Calculated properties

Q: What does PBE0@PBE give for HfO2 (space group P42/nmc) (-1% uniaxial strain along [001])?
A: The calculated energy band gap is 7.1 eV.
In the lab, unstrained HfO2 (phase not stated) shows a band gap of 5.9 eV.

Task: estimate the GW (G0W0 from PBE) result for rock-salt RbCl (space group Fm-3m).
Answer: calculated energy band gap 7.9 eV
As measured, RbCl (Fm-3m) has a band gap of 8.2 eV (rocksalt, 80 K, direct, Γ15(3/2)-Γ1 interband threshold, optical absorption).

Q: What does GGA-PBE give for TaAlO4 (space group P-4m2)?
A: The calculated energy band gap is 3.1 eV.

Task: estimate the GGA-PBE result for Ga3Pt5 (space group Cmmm) (10 GPa).
Answer: calculated energy band gap 0.0 eV

Q: What does GGA-PBEsol give for Ru2PbBaO6 (space group P4/mmm)?
A: The calculated energy band gap is 0.0 eV.

Q: What does GGA-PBEsol give for WTi4CN4 (space group P3m1)?
A: The calculated energy band gap is 0.0 eV.

Task: estimate the PW91 result for Nb3W (space group P4/mmm).
Answer: calculated energy band gap 0.0 eV

Task: estimate the LDA result for V3MoO8 (space group Cm) (6 GPa).
Answer: calculated energy band gap 0.0 eV

Task: estimate the r²SCAN result for SnGe2Te3 (space group P-3m1) (uniaxially strained by +4.5% along [11-20]).
Answer: calculated energy band gap 0.0 eV

Q: What does PBE+D3(BJ) give for sinoite (Si2N2O) (uniaxially strained by -1.2% along [010])?
A: The calculated energy band gap is 5.0 eV.

Q: What does GW (G0W0 from PBE) give for GaP (space group R-3m) (12 GPa)?
A: The calculated energy band gap is 1.1 eV.
As measured, GaP (F-43m) at ambient pressure has a band gap of 2.26 eV (300 K).

Task: estimate the PBE0@PBE result for ordered SnS1.25Se0.75 (space group Cm).
Answer: calculated energy band gap 1.9 eV
In the lab, SnS1.25Se0.75 (alloy, P-3m1) shows an optical gap of 1.71 eV (300 K, piezoreflectance).

Q: What does HSE06@PBE give for In6P5As (space group C222) (-1.6% biaxial strain in the (001) plane)?
A: The calculated energy band gap is 0.9 eV.

Q: What does LDA give for Zn2BTaAs4 (space group I-4) (remark: doubtful: the gap is so narrow that the bands may be crossed or inverted)?
A: The calculated energy band gap is 0.0 eV.

Q: What does GW (G0W0 from PBEsol) give for Li3As (space group P63/mmc)?
A: The calculated energy band gap is 1.3 eV.

Q: What does HSE06@PBE give for Al8Te4Se3S (space group P3m1)?
A: The calculated energy band gap is 1.6 eV.

Q: What does LDA give for Ge2Sc2Te5 (space group P-3m1)?
A: The calculated energy band gap is 0.7 eV.

Task: estimate the HSE result for GeSc4Te7 (space group P-3m1).
Answer: calculated energy band gap 1.2 eV

Q: What does HSE06@PBE give for rock-salt BaTe (space group Fm-3m)?
A: The calculated energy band gap is 2.3 eV.

Task: estimate the HSE result for cubic perovskite BaGeO3 (initial symmetry C2/m).
Answer: calculated energy band gap 0.9 eV

Q: What does PW91 give for ZrWMo (space group Imma)?
A: The calculated energy band gap is 0.0 eV.

Task: estimate the HSE result for ordered ZnS0.5Se0.5 (space group P-4m2).
Answer: calculated energy band gap 2.8 eV

Task: estimate the GW (G0W0 from PBE) result for ordered GaSe0.75S0.25 (space group P3m1).
Answer: calculated energy band gap 1.8 eV

Q: What does HSE06@PBE give for LiIO3 (space group P63)?
A: The calculated energy band gap is 4.6 eV.
As measured, it has a band gap of 4.0 eV (room-temperature experimental gap).

Task: estimate the GGA-PBE result for CaMg2Sb2 (space group P-3m1).
Answer: calculated energy band gap 0.8 eV

Q: What does GGA-PBE give for a sheet of WS2 (under an in-plane biaxial strain of +2%)?
A: The calculated energy band gap is 1.5 eV.

Task: estimate the RPBE result for FeVO3 (space group R32).
Answer: calculated energy band gap 0.0 eV

Task: estimate the GGA-PBEsol result for NbTaMgO6 (space group P42nm).
Answer: calculated energy band gap 2.5 eV

Task: estimate the LDA result for Co2KSbAs (space group I4mm) (uniaxially strained by -1.5% along [001]).
Answer: calculated energy band gap 0.0 eV

Q: What does HSE06@PBE give for ZrHfBaCaO6 (space group Pm) (uniaxially strained by +3% along [100])?
A: The calculated energy band gap is 5.5 eV.

Task: estimate the LDA result for spinel In2FeS4 (spin polarisation off).
Answer: calculated energy band gap 0.0 eV
When In2FeS4 (alloy, Fd-3m) is measured, the band gap is 1.46 eV (20 K, optical transmission).

Q: What does LDA give for cubic TiBaO3?
A: The calculated energy band gap is 1.7 eV.
Experimentally, it has a band gap of 3.41 eV (thermal gap from high-temperature equilibrium conductivity (above 600 C), conductivity minimum vs PO2).